Computed values

SCAN run on HfPdZn4 (P4/mmm) finished: electronic DOS in a window of about ±0.2 eV centered on the Fermi energy = 0.427 states/eV per atom
DFT (r2SCAN) run on In2Ga3As5 (I-4m2) (remark: without LO-TO splitting) finished: top zone-centre optical mode = 266 1/cm [measured: In0.4Ga0.6As (alloy, F-43m): highest zone-centre phonon = 260 cm⁻¹ (far-infrared reflectivity)]
DFT-PBEsol run on La2Pt2Zn (C2/m) finished: cell volume per atom = 22.0 Å³/atom
mBEEF run on Li3Nb3Fe2OsSn3 (Imm2) (remark: doubtful) finished: electron band mass = 0.40 m0